- C20H17N3O3 in P1: HSE06+D3 volume 9.7 Å³/atom [experimental value: volume = 10.45 Å³/atom (293 K, diffraction)]
- HfBaN2O8 in #164: DFT-PBEsol volume 13.2 Å³/atom
- AlTi4N3 in #194, +1% biaxial strain parallel to (10-10): GFN1-xTB (tight binding) volume 10.4 Å³/atom [experimental value: unstrained AlTi4N3 (P63/mmc): volume = 11.33 Å³/atom (diffraction)]
- C7H6N4Te3 in #2: rVV10 volume 14.4 Å³/atom
- HfZrO4 in Cmmm: DFT-PBEsol volume 12.5 Å³/atom
- ordered Cd0.5Mg0.5S0.5Te0.5 in #119, at 2 GPa: DFT-PBEsol volume 22.0 Å³/atom
- U3O8 in #65, starting from the C222 structure: DFT-r2SCAN volume 15.3 Å³/atom [experimental value: U3O8 (C222): volume = 15.08 Å³/atom (diffraction)]
- AlS2 in #2: r2SCAN+D3(BJ) volume 22.2 Å³/atom
- Zr2HfSiC4 in #156, at 5 GPa: DFT-r2SCAN volume 14.4 Å³/atom
- PbCdNa2O4 in #10: DFT-PBEsol volume 13.2 Å³/atom
- LuY2La3O9 in #156, -0.75% biaxial strain parallel to (10-10): CHGNet 0.3.0 (machine-learned potential) volume 15.0 Å³/atom
- Ni3W in #223: EAM (force field) volume 12.4 Å³/atom